Computed values

[OFR2] Mn3Sn (No. 194): a-axis length = 5.392 Å, unit-cell parameter c = 4.279 Å [lab value: a = 5.674, c = 4.537 Å (Ni3Sn (D0_19) type, Sn-saturated at 475-635 C, X-ray diffraction)]
[OFR2] Co2FeSi (Fm-3m): a-axis length = 5.572 Å [lab value: a = 5.658 Å (L2_1)]
[r2SCAN0] ZrIrSn (P-62c): a-axis length = 7.303 Å, unit-cell parameter c = 7.354 Å [lab value: a = 7.321, c = 7.322 Å (single crystal, single-crystal X-ray diffraction)]
[LDA] Bi4Ge3O12 (I-43d): a-axis length = 10.359 Å [lab value: a = 10.524 Å (diffraction)]
[MS2] BaCuTeF (No. 129): a-axis length = 4.385 Å, unit-cell parameter c = 9.374 Å [lab value: a = 4.43, c = 9.371 Å (cell quoted from ICSD entry 245624)]
[GGA-PBEsol] Ni2ZrAl (No. 225): a-axis length = 6.056 Å [lab value: a = 6.123 Å (Cu2MnAl type)]
[r²SCAN] SrMg3SiN4 (No. 88): a-axis length = 11.519 Å, unit-cell parameter c = 13.543 Å [lab value: a = 11.495, c = 13.512 Å (293 K, diffraction)]
[HSE06] Cs3Cu2I5 (No. 62): a-axis length = 10.398 Å, cell length b = 11.784 Å, unit-cell parameter c = 14.751 Å [lab value: a = 10.174, b = 11.653, c = 14.362 Å (diffraction, on the paper's own axes)]
[RPBE] Ti2InC MAX phase: a-axis length = 3.167 Å, unit-cell parameter c = 14.346 Å [lab value: a = 3.133, c = 14.1 Å (211 MAX phase, hexagonal, powder, 300 K, synchrotron XRD)]
[B3LYP] SnNb2O6 (No. 15): a-axis length = 17.361 Å, cell length b = 4.923 Å, unit-cell parameter c = 5.678 Å, β = 92.09 deg [lab value: SnNb2O6 (C2/c): a = 17.12 Å (film, 20 nm, X-ray diffraction, on the paper's own axes)]
[vdW-DF3-opt2] LaRh (No. 63): a-axis length = 3.950 Å, cell length b = 11.217 Å, unit-cell parameter c = 4.182 Å
[vdW-DF-cx] Bi2Mo2O9 (P21/c): a-axis length = 11.825 Å, cell length b = 10.797 Å, unit-cell parameter c = 16.756 Å, β = 134.64 deg
[revPBE+D3] Mo (No. 229): a-axis length = 3.114 Å [lab value: a = 3.15 Å]
[vdW-DF3-opt2] CeSi (Pnma): a-axis length = 8.165 Å, cell length b = 3.866 Å, unit-cell parameter c = 5.810 Å [lab value: a = 8.3, b = 3.955, c = 5.952 Å (diffraction, on the paper's own axes)]
[HSE06+D3] PbB4O7 (No. 31): a-axis length = 10.782 Å, cell length b = 4.428 Å, unit-cell parameter c = 4.219 Å [lab value: a = 10.86, b = 4.463, c = 4.251 Å (293 K, diffraction, on the paper's own axes)]
[r²SCAN] L12 ZrRh3 (Pm-3m): a-axis length = 3.931 Å [lab value: a = 3.887 Å (diffraction)]